First-principles data

With v2-sregTM, we obtain for Ca₃Ag₂Zn (space group Cmmm, no. 65) a calculated energy band gap of 0.00 eV.
With DFT (PBEsol), we obtain for Ca₂PdAu (space group P2₁/m, no. 11) (remark: without LO-TO splitting) a highest-frequency Γ mode without LO–TO splitting of 207 cm⁻¹.
Calculations on AuCu₂In (space group I-4m2, no. 119) with optPBE-vdW yield a near-Fermi-level density of states (DOS, window half-width ≈ 0.4 eV) of 0.288 states/eV per atom.
Calculations on wolframite-type GaTaO4 (space group P2/c) with DD-r²SCANH yield a calculated widest band gap in the vicinity of the Fermi level of 5.983 eV and a calculated HOMO-LUMO energy gap ΔE_HL of 5.983 eV. As measured, GaTaO4 (P2/c) has a band gap of 4.61 eV (powder, diffuse reflectance).
Calculations on Mg substituting for Ag in AgNCO (space group P2₁/m, no. 11) (site fraction 1/8) with r²SCAN+D3(BJ) yield a substitutional energy of -2.02 eV.
Calculations on SrSnS₂ (110) (space group P2₁/m, no. 11) (8.8 Å thick layer) with r2SCAN meta-GGA yield an ionization potential (IP) of 3.78 eV.
Calculations on a neutral Sc antisite on the Co site in Sc₅Co₂Ag (space group Fmmm, no. 69) (32-atom host supercell) with vdW-DF yield a near-Fermi-level density of states (DOS, window half-width ≈ 0.4 eV) of 1.129 states/eV per atom.
With rVV10, we obtain for the (010) surface of Cs2In2As2O (space group C2/m) (10.8 Å film) an ionization potential (IP) of 3.88 eV.
With r²SCAN+SOC, we obtain for a neutral Te antisite on the Au site in AuSn₃Te₄ (space group R3m, no. 160) (32-atom host supercell) a near-Fermi-level density of states (DOS, window half-width ≈ 0.4 eV) of 0.271 states/eV per atom.
Calculations on Ir₃Cu₂ (space group R-3m, no. 166) with BEEF-vdW yield a near-Fermi-level density of states (DOS, window half-width ≈ 0.2 eV) of 0.960 states/eV per atom.
Calculations on a neutral Fe antisite on the Rh site in Nb₆FeRh (space group Pm-3, no. 200) (32-atom host supercell) with r²SCAN+rVV10 yield a near-Fermi-level density of states (DOS, window half-width ≈ 0.4 eV) of 0.750 states/eV per atom.
With DFT (PBEsol), we obtain for W substituting for Pu in PuIr2 (space group Fd-3m) (1 in 8) a substitutional energy of 3.57 eV.
Calculations on Mg₃PdAu₅Zn₃ (space group Imm2, no. 44) with AM05 yield a near-Fermi-level density of states (DOS, window half-width ≈ 0.4 eV) of 0.264 states/eV per atom.
Calculations on the (110) surface of Ta5Fe (space group P4/mmm) (9.0 Å film) with PBEsol+DMFT yield a long-time d-shell moment in the paramagnet (maximum over sites) of 0.627 Bohr magnetons, a maximum equal-time d-shell moment of 1.896 Bohr magnetons and a quasiparticle mass enhancement factor m*/m_b of 1.245.
With r2SCAN meta-GGA, we obtain for the (11-20) surface of PbS (space group P63/mmc) (8.1 Å film) an E_surf of 0.30 J/m2.
Calculations on Si substituting for Ge (next to 6 Os and 3 Sc) in ScOsGe (space group P-62m, no. 189) (site fraction 1/9) with r2SCAN meta-GGA yield a substitutional energy of -1.33 eV.